Calculated properties

r²SCAN+D3(BJ) gives Ga$_{2}$AlBAs$_{4}$ [No. 156] (-4.5% uniaxial strain along [1-100]) an energy difference ΔE with respect to the unstrained lattice of 18.02 meV per atom and a uniaxial stress (+ tensile, − compressive) of -6.341 GPa.
DFT-LDA predicts that gahnite (zinc aluminate) (-2.4% biaxial strain in the (001) plane) has an electron band mass of 0.37 mₑ.
PET-MAD-S 1.6+D3(BJ) (machine-learned potential) predicts that hydrogen [No. 139] (-1.2% uniaxial strain along [001]) has an energy difference ΔE with respect to the unstrained lattice of 0.000 meV per atom and a uniaxial stress (+ tensile, − compressive) of -0.005 GPa.
DFT (PBE) predicts that La3Mn8B6 [Fmmm] has a net magnetic moment μ of 0.82 μB/atom.
LAK gives AlSn$_{2}$N [No. 194] a computed E$_{gap}$ of 0.00 eV.
DFT-LDA gives Sc$_{2}$BN$_{3}$ [No. 164] (remark: without LO-TO splitting) an ω$_{max}$(Γ) of 754 cm-1.
WC predicts that TiW$_{4}$Ru$_{5}$ [No. 123] has a DOS near E$_{F}$ (about ±0.2 eV) of 0.843 states/eV per atom.
DFT (PBE) gives ordered MnS$_{0.5}$Se$_{0.5}$ [No. 187] (-2% uniaxial strain along [1-100]) an average electron speed at the Fermi level of 2.882 10⁵ m/s and a largest on-site spin moment of 3.471 μ_B.
r2SCAN meta-GGA gives NbW2PdSi5 [Cm] a D$_{calc}$ of 9.153 g/cc, a ⟨d$_{NN}$⟩ of 2.580 Å, a lattice parameter a of 8.534 Å, a b of 3.150 Å, a c-axis length of 10.28 Å and a β (conventional cell) of 111.7 deg.
CHGNet 0.3.0+D3(BJ) (machine-learned potential) predicts that ordered Mg$_{0.5}$Zn$_{0.5}$Cl$_{2}$ [No. 12] has an atomic volume of 21.7 Å^3/atom.
HSE06@PBE gives low quartz (silica) (-1.2% biaxial strain in the (10-10) plane) a computed minimum direct band gap of 7.761 eV. Experimentally, unstrained SiO2 (P42/mnm) has an optical gap of 8.75 eV (single crystal, 290 K, optical absorption threshold).
LDA (VWN) gives B2 MnHg a DOS near E$_{F}$ (about ±0.4 eV) of 0.662 states/eV per atom and a largest on-site spin moment of 3.705 μ_B. Measurements on MnHg (Pm-3m) find an ordered moment of 3.7 μB (powder, for Mn, neutron diffraction).
HSE06 hybrid DFT gives 1T-HfS2 [P-3m1] a computed minimum direct band gap of 2.695 eV.
DFT (PBEsol) predicts that CoAgAl$_{2}$ [No. 99] has an atomic volume of 14.1 Å^3/atom.
DFT (PBEsol) predicts that Mg$_{3}$Zn$_{3}$SSe$_{5}$ [No. 156] has an electron band mass of 0.16 mₑ.
DFT (PBEsol) gives tantalum nitride [No. 186] an atomic volume of 12.8 Å^3/atom. In experiments on TaN (P6/mmm), the volume is 11.31 Å³/atom (diffraction).
DFT (PBE) predicts that HfV2Si3C6 [P31m] has an atomic volume of 11.7 Å^3/atom.
DFT (PBE) gives BaSi6 [Cmcm] an atomic volume of 20.1 Å^3/atom. Experimentally, it has a volume of 19.84 Å³/atom (293 K, diffraction).
GFN1-xTB (tight binding) gives ordered AlAs$_{0.25}$P$_{0.75}$ [No. 215] (+1.5% biaxial strain in the (111) plane, other dimensions held) (remark: without LO-TO splitting) an ω$_{max}$(Γ) of 364 cm-1.
DFT (PBEsol) gives ordered ScAl$_{0.5}$Ga$_{0.5}$O$_{3}$ [No. 8] (at 8 GPa) an atomic volume of 10.4 Å^3/atom.
GFN1-xTB (tight binding) predicts that cubic gallium arsenide (+1% uniaxial strain along [110]) has an energy difference ΔE with respect to the unstrained lattice of 0.556 meV per atom and a uniaxial stress (+ tensile, − compressive) of 0.743 GPa.
rev-vdW-DF2 gives Mo3ReS8 [P-6m2, hexagonal] (remark: doubtful: it includes the strain energy of another functional's geometry) a ΔH$_{f}$ of -0.88 eV/atom.
vdW-DF2 predicts that PdNb$_{2}$S$_{3}$Se$_{3}$ [No. 8] (+1.6% uniaxial strain along [010]) has an atomic volume of 23.7 Å^3/atom.
DFT (PBEsol) gives a sheet of AlGa2Sb3Te9 a DOS near E$_{F}$ (about ±0.2 eV) of 0.228 states/eV per atom.
PBE+D3(BJ) predicts that WSSe [Cm] (+1.6% biaxial strain in the (100) plane, other dimensions held) has a directional harmonic mean hole mass ⟨1/m$_{h}$*⟩⁻¹ of 0.700 mₑ, an energy difference ΔE with respect to the unstrained lattice of 7.509 meV per atom and an average in-plane stress (tensile positive) of 4.024 GPa.
r2SCAN meta-GGA gives ordered Sn$_{0.25}$Ge$_{0.125}$Si$_{0.625}$ [No. 35] a ΔH$_{f}$ of 0.11 eV/atom.
DFT (PBEsol) gives YSc$_{3}$O$_{6}$ [No. 146] a computed E$_{gap}$ of 4.25 eV.
DFT-LDA gives Ti$_{4}$C$_{3}$N [No. 221] (+1.5% uniaxial strain along [001]) a computed E$_{gap}$ of 0.00 eV.
r2SCAN meta-GGA gives Pb$_{3}$Si$_{5}$ [No. 25] (+0.5% uniaxial strain along [100]) a DOS near E$_{F}$ (about ±0.2 eV) of 0.200 states/eV per atom, an energy difference ΔE with respect to the unstrained lattice of 0.107 meV per atom and a uniaxial stress (+ tensile, − compressive) of 0.371 GPa.
DFT (PBEsol) predicts that K3NaFeCl6 [R-3m] has a ΔH$_{f}$ of -1.57 eV/atom.
r²SCAN+rVV10 predicts that barium dititanate [No. 5] (remark: doubtful: it includes the strain energy of another functional's geometry) has a ΔH$_{f}$ of -3.45 eV/atom.
DFT (PBE) gives NbRuCoNi [No. 47] a DOS near E$_{F}$ (about ±0.2 eV) of 0.856 states/eV per atom, an average electron speed at the Fermi level of 3.110 10⁵ m/s, a spin polarization P close to the Fermi level of -8.79 % and a largest on-site spin moment of 0.831 μ_B.